compound; space group; system; observed; method; ionization potential [eV]
Ba₃GaN₃; P6₃/m; (0001) facet; -; DFT-r2SCAN; 2.84
orthorhombic CaZrO₃; Pnma; (001) facet; -; DFT-r2SCAN; 6.13
BaZnGeS₄; I222; (100) facet; -; DFT-r2SCAN; 6.20
Cu8InGa7O16; C2/m; (120) surface; -; DFT-r2SCAN; 4.86
MoF₃; R3̄c; (011̄2) facet; -; r²SCAN+rVV10; 5.75
1T-ZrSe₂; -; (0001) facet; ZrSe2 (P-3m1): ionisation energy 6.12 eV (single crystal, (001) face, photoemission); r²SCAN+D4; 5.97
In₄Se₃S₂; C2/m; (201̄) facet; -; r²SCAN+rVV10; 6.42
CuGa₃As₂Te₂; P4̄m2; (001) facet; -; r²SCAN+rVV10; 5.37
Na3Mg2SbS6; C2/m; (131) surface; -; DFT-r2SCAN; 5.58
KAg₃Te₂; C2/m; (001) facet; -; r²SCAN+rVV10; 2.99
Sr₃CoN₃; P6₃/m; (0001) facet; -; DFT-r2SCAN; 2.58
Pb₈Zr₄Ti₃SiO₂₄; I4mm; (100) facet; -; DFT-r2SCAN; 5.29
K₂Si₄O₉; P1̄; (011) facet; -; DFT-r2SCAN; 4.62
IrTaO4; I41md; (100) surface; -; DFT-r2SCAN; 5.79
AgMgCl3; R-3; (0001) surface; -; r²SCAN+rVV10; 7.45
AgAsS; Pnma; (100) facet; -; DFT-r2SCAN; 4.75
MgTa₂N₄; Cmcm; (001) facet; -; DFT-r2SCAN; 5.42
CdZn₃Se₄; Pmn2₁; (210) facet; -; r²SCAN+rVV10; 5.92
Cd₃ZnTe₄; I4̄2m; (102) facet; -; r²SCAN+rVV10; 5.49
CdC6O4N2H2; P21/c; (10-1) surface; -; r²SCAN+rVV10; 6.74
fresnoite-type K₂V₃O₈; -; (100) facet; -; DFT-r2SCAN; 4.62
GdIBr₂; C2/m; (001) facet; -; r²SCAN+rVV10; 7.31
CdV2O6; C2/m; (20-1) surface; -; DFT-r2SCAN; 8.70
Cs2ZrO3; Cmcm; (110) surface; -; DFT-r2SCAN; 3.28
Sc₂O₂S; P6₃/mmc; (101̄0) facet; -; r²SCAN+rVV10; 6.01
CsNaCdS₂; I4̄m2; (001) facet; -; DFT-r2SCAN; 3.31
Mg₃TeO₆; R3̄; (112̄0) facet; -; DFT-r2SCAN; 5.78
In₃VO₆; R3̄; (112̄0) facet; -; r²SCAN+U; 4.87
K₃Ca₂F₇; I4/mmm; (001) facet; -; r²SCAN+rVV10; 7.23
NaCa2Si3O8(OH); P-1; (100) surface; -; DFT-r2SCAN; 7.46
Ba8La15ScO32; R-3m; (10-11) surface; -; DFT-r2SCAN; 4.01
CaGeN₂; I4̄2d; (110) facet; -; r²SCAN+rVV10; 4.62